| Compound | Symmetry | Functional | Remark | Result | observed |
|---|---|---|---|---|---|
| In5Sb | Cmmm | r2SCAN+rVV10 | - | E_f -0.01 eV atom⁻¹ | - |
| orthorhombic Si2CN2H2 | Cmc21 | r²SCAN | - | cell volume per atom 9.2 Å3/atom | - |
| hexagonal InErO3 | - | r²SCAN | - | ρ_calc 8.01 g/cm3; E_hull (compound itself excluded from the hull) 15 meV per atom | - |
| orthorhombic ordered LiSb0.5As0.5 | P212121 | r²SCAN | without LO-TO splitting | highest optical phonon frequency at Γ 329 cm-1 | - |
| rhombohedral Rh3Y2Ge | R-3m | r²SCAN | - | ρ_calc 8.77 g/cm3; E_hull (compound itself excluded from the hull) -13 meV per atom; atomisation energy per atom 5.67 eV atom⁻¹; total DOS at the Fermi energy 0.53 per eV per atom | - |
| monoclinic CdBa8Te3O18 | P21/c | r²SCAN | - | net spin moment 0.00 Bohr magnetons per atom | - |
| rhombohedral CdOHBr | R3m | G0W0 with the Wannier-Mott model (from r2SCAN) | with the binding by the Wannier-Mott model | calculated optical band gap (G0W0-BSE) 3.59 eV | - |
| NaLaSe2 | R-3m | r²SCAN | - | optical dielectric constant calculated with r2SCAN 5.37 | - |
| Cs2Au | I4/mmm | r²SCAN | - | net spin moment 0.00 Bohr magnetons per atom | - |
| orthorhombic OsB2 | Pmmn | linear response in PBEsol | - | total EPC strength 0.46 | electron–phonon coupling constant = 0.41 (orthorhombic, ceramic, by McMillan's formula, heat capacity and Tc) |
| hexagonal AgCs3O | P63/mmc | DD-r2SCANH with spin-orbit coupling | - | DD-r2SCANH minimum direct gap minus fundamental gap 0.04 eV | - |
| tetragonal CuPtTi | I4mm | r2SCAN, from the Fermi surface | - | average plasma frequency 3.78 eV | - |
| TaRuRh2 | P4/mmm | PBEsol with the coupling to phonons | - | electronic heat capacity coefficient γel 12.33 mJ/(mol K²) | - |
| trigonal WTl2O4 | P-3m1 | r²SCAN | - | ρ_calc 7.79 g/cm3; E_hull (compound itself excluded from the hull) 10 meV per atom; atomisation energy per atom 5.11 eV atom⁻¹ | WTl2O4 (hexagonal): density = 7.854 g/cm³ |
| tetragonal Ta2LaLi2O7 | I4/mmm | r²SCAN | - | E_f -3.04 eV atom⁻¹ | - |
| tetragonal VAg2KS4 | I-42m | r²SCAN | - | net spin moment 0.00 Bohr magnetons per atom | - |